Calculated properties

1. Ge3Si3N8 in Pm: PBEsol lattice constant a 7.815 Å, b 2.995 Å, unit-cell edge length c 7.845 Å, calculated density 4.313 g/cm3, mean NN distance 1.762 Å, lattice parameter β (conventional cell) 119.7 °
2. CuCoOSe in R3m: vdW-DF-C09 formation energy from the elements -0.35 eV atom⁻¹
3. MgZn2S3 in Cc: PBEsol electron effective mass m* 0.19 m0
4. Si2COS in Cc, -2.4% uniaxial strain along [010]: SevenNet-l3i5+D3(BJ) (machine-learned potential) V/N 15.4 Å^3/atom
5. MgAl3 in Cmmm, +1.5% biaxial strain in the (001) plane: r²SCAN calculated band gap Eg 0.00 eV
6. NaBiSSe in R3m: PBE calculated density 5.480 g/cm3, mean NN distance 2.913 Å, lattice constant a 4.148 Å, unit-cell edge length c 20.93 Å, Bi-site bond length averaged over the 6 nearest neighbours 2.915 Å
7. Zr6TiTe2 in P-62m: SCAN DOS near EF (about ±0.2 eV) 0.812 states/eV per atom
8. BaBiO3 in Pm-3m: r²SCAN V/N 16.8 Å^3/atom [measured: BaBiO3 (C2/m): volume 16.42 Å³/atom (diffraction)]
9. AuMn in Pm-3m: PBE (remark: not the ground state) magnetic moment 2.07 μB/atom
10. B5N2P3 in Imm2, +3% biaxial strain in the (010) plane: PBEsol V/N 9.6 Å^3/atom
11. Ge3Si in C2/m, -1.6% biaxial strain in the (100) plane: PET-OMAD-S (machine-learned potential) (remark: without LO-TO splitting) highest phonon wavenumber at q = 0 (without LO–TO splitting) 464 cm⁻¹
12. W3N8 in Cmmm, +0.5% biaxial strain in the (100) plane: PBE lattice constant a 6.647 Å, b 10.46 Å, unit-cell edge length c 3.922 Å, calculated density 8.081 g/cm3, mean NN distance 1.973 Å, minimum distance from W to its nearest neighbors 1.961 Å
13. KSbO2 in R-3m: LDA (remark: doubtful: the gap is so narrow that the bands may be crossed or inverted) calculated band gap Eg 0.14 eV
14. EuYRu4Al6 in P6/mmm, +1.5% shear strain between [1-100] and [0001]: PBEsol DOS near EF (about ±0.4 eV) 1.074 states/eV per atom, spin polarisation of the electronic states near the Fermi level 25.60 %, maximum local spin moment 6.423 μ_B, energy difference ΔE with respect to the unstrained lattice 0.847 meV/atom, shearing stress 1.066 GPa
15. CoNiCuAl in F-43m: r²SCAN (remark: not the ground state) DOS near EF (about ±0.2 eV) 0.737 states/eV per atom, average electron speed at the Fermi level 4.490 10⁵ m/s, spin polarisation of the electronic states near the Fermi level -54.28 %, maximum local spin moment 1.643 μ_B
16. Al2O3 in Pna21, +2% biaxial strain in the (001) plane: r²SCAN+D3(BJ)-ATM V/N 9.2 Å^3/atom [measured: unstrained Al2O3 (Pna21): volume 8.97 Å³/atom (diffraction)]
17. WPO5 in P4/nmm: MACE-MPA-0 (machine-learned potential) V/N 12.1 Å^3/atom [measured: WPO5 (Pna21): volume 13.67 Å³/atom (diffraction)]
18. InGaO3 in R3c: PBE electron effective mass m* 0.16 m0
19. GeSi2 in Imm2: GFN1-xTB (tight binding) V/N 22.7 Å^3/atom
20. GaAlO3 in R3c, at 2.5 GPa: PBEsol change in cell volume -1.062 %
21. NiSnO2Cl2, sheet, +1.5% uniaxial strain along a shortest lattice vector: rSCAN magnetic moment 0.33 μB/atom
22. PbSb2Te4 in R-3m, +3% biaxial strain in the (0001) plane: r²SCAN+rVV10 lattice constant a 4.499 Å, unit-cell edge length c 40.91 Å, calculated density 6.678 g/cm3, mean NN distance 3.122 Å, minimum distance from Sb to its nearest neighbors 3.045 Å, longest Sb–X distance (X = first-shell neighbor) 3.218 Å [measured: unstrained PbSb2Te4 (trigonal, R-3m): a = 4.351, c = 41.712 Å]
23. CsAuCuCl3 in Ama2, -1.6% uniaxial strain along [100]: PBE lattice constant a 5.838 Å, b 14.07 Å, unit-cell edge length c 9.255 Å, calculated density 4.365 g/cm3, mean NN distance 2.547 Å, minimum distance from Cu to its nearest neighbors 2.265 Å
24. PbCaTi2O6 in R3m: PBEsol (remark: doubtful) electron effective mass m* 1.26 m0